compound; symmetry; system; theory; remark; result; experiment
Zr₂TiCu₂In₃; #38; -; PBEsol+DMFT; -; "largest persistent d-electron local moment in the paramagnet 0.445 μB; largest equal-time local magnetic moment of any d shell 1.704 μB; quasiparticle mass enhancement 1.227"; -
Cs₂CuAuCl₆; #139; -; SOGGA11; -; ΔE_f -1.05 eV atom⁻¹; -
GeAs₂STe₃; #160; lattice fixed to that of GeSb₂STe₃; r2SCAN+rVV10; -; calculated electronic band gap 0.00 eV; -
Li₂MgHgN₂; #160; -; PET-OMat-S (machine-learned potential); -; K_0 84 GPa; -
rutile MoO₂; #136; -; optB88-vdW; -; "electronic DOS in a window of about ±0.2 eV centered on the Fermi energy 0.434 states/eV per atom; near-E_F spin polarization 37.11 %; maximum site-projected spin moment 1.795 μB"; -
K₂RhO₂F; #164; -; DFT-r2SCAN; doubtful; electron band mass 4.19 m0; -
ordered In₀.₅Al₀.₅Sb; #160; (0001)-plane biaxial strain: +1.5%, cell clamped out of plane; DFT (LDA); doubtful: the gap is so narrow that the bands may be crossed or inverted; calculated minimum vertical band gap 0.037 eV; -
rhombohedral MoS₂; -; pressure: 2 GPa; rev-vdW-DF2; -; volume per atom 17.1 Å³ per atom; MoS2 (R3m) at ambient pressure: volume 17.68 Å³/atom (diffraction)
CsAcF₄; #123; uniaxial strain ε = +2% along [001]; DFT-r2SCAN; -; "lattice parameter along the a axis 4.236 angstrom; cell parameter along the c axis 7.138 angstrom; volumetric mass density 5.650 g cm⁻³; ⟨d_NN⟩ 2.616 angstrom; shortest F–neighbor distance in the first coordination shell 2.531 angstrom; longest center-to-vertex distance in the F coordination polyhedron 3.043 angstrom"; -
RbHS; P21/m; +0.75% biaxial strain in the (010) plane; DFT-PBEsol; -; "lowest zone-center optical phonon frequency (negative if imaginary) 30.24 cm^-1; average ε_∞ 2.901; n_avg (long-wavelength limit, mean over directions) 1.703"; -
Zr₂TiCu; #123; -; AM05; doubtful: it includes the strain energy of another functional's geometry; ΔE_f -0.07 eV atom⁻¹; -
Ti2Pt2S3Se5; Pm; +2.25% uniaxial strain along [001], other dimensions held; r2SCAN+D3(BJ); without LO-TO splitting; top zone-centre optical mode 341 cm^-1; -
BeCd₂Zn₃Te₆; #156; -; DFT-r2SCAN; without LO-TO splitting; top zone-centre optical mode 463 cm^-1; -
rock-salt NbC; Fm-3m; +5.4% shear strain between [110] and [001]; vdW-DF3-opt1; -; "electronic DOS in a window of about ±0.2 eV centered on the Fermi energy 0.371 states/eV per atom; mean Fermi velocity ⟨v_F⟩ 7.837 10⁵ m/s; E_strain 17.23 meV per atom; shearing stress 9.308 GPa"; -
rhombohedral Bi; -; uniaxial strain ε = +1.5% along [11̄00]; PET-OMat-S (machine-learned potential); -; volume per atom 36.9 Å³ per atom; unstrained Bi (R-3m): volume 35.39 Å³/atom (diffraction)
ScAl₂Ga₂N₅; #160; -; MN12-SX; -; calculated minimum vertical band gap 3.793 eV; -
TaPtSe3Te; Cm; -3.6% biaxial strain in the (100) plane; r2SCAN+D3(BJ); without LO-TO splitting; top zone-centre optical mode 265 cm^-1; -
CaCuZnAl; #160; -; PET-MAD-S 1.6 (machine-learned potential); -; ΔE_f -0.30 eV atom⁻¹; -
PdNi₂Al; #123; uniaxial strain ε = -1.5% along [001]; rSCAN; -; "electronic DOS in a window of about ±0.2 eV centered on the Fermi energy 0.639 states/eV per atom; mean Fermi velocity ⟨v_F⟩ 3.219 10⁵ m/s; near-E_F spin polarization -65.30 %; maximum site-projected spin moment 0.409 μB"; -
Al₂NP; #160; under biaxial strain of -3% in the (0001) plane; DFT-HSE06; -; calculated electronic band gap 0.00 eV; -
Al₅PAs₃Sb; #160; -; DFT-PBEsol; -; K_0 70 GPa; -
Ca₂CdBr₆; #12; -; rVV10; -; electron band mass 0.36 m0; -
Mg₃BN₃; #123; -; MACE-MPA-0 (machine-learned potential); -; "arithmetic mean of the Voigt and Reuss shear moduli 50.20 GPa; Young's modulus E in the Hill approximation 127.3 GPa; elastic modulus C11 225.4 GPa; elastic modulus C12 -4.16 GPa; elastic modulus C13 47.09 GPa; elastic modulus C33 195.4 GPa"; -
TiPd₆In; #123; -; optB88-vdW; -; electronic DOS in a window of about ±0.2 eV centered on the Fermi energy 0.395 states/eV per atom; -
MgZn₄SeTe₄; #44; uniaxial strain ε = -2.4% along [001]; TPSS; -; calculated electronic band gap 1.51 eV; -
TiNbCAs; #186; -; DFT-PBEsol; -; "lowest zone-center optical phonon frequency (negative if imaginary) 120.0 cm^-1; ρ_ph(300 K) in the ab plane 23.85 μΩ cm; phonon contribution to the c-axis resistivity at 300 K 21.79 μΩ cm; electron-phonon coupling constant λ 0.144; 300 K electron mean free path 16.43 nm"; -
CaIrGe2; R-3m; -; OFR2; -; calculated electronic band gap 0.00 eV; -
PtPbPO₆; #149; -; DFT-HSE06; -; "elastic modulus C33 145.2 GPa; elastic modulus C44 56.41 GPa; ν_VRH 0.292; isotropic aggregate V_P 5.277 km s⁻¹; transverse elastic wave velocity in the polycrystal 2.862 km s⁻¹; Debye temperature derived from elastic moduli 419.9 K"; -
K2NaTlI4; P2/m; -; PET-OMat-S (machine-learned potential); -; volume per atom 43.4 Å³ per atom; -
TiNiGe; #187; -; DFT-r2SCAN; -; calculated electronic band gap 0.00 eV; -
RbAgH₂I₄; #23; -; MN12-SX; -; calculated electronic band gap 3.35 eV; -
LuGaNb₂O₈; #8; -; MACE-MPA-0 (machine-learned potential); -; K_0 140 GPa; -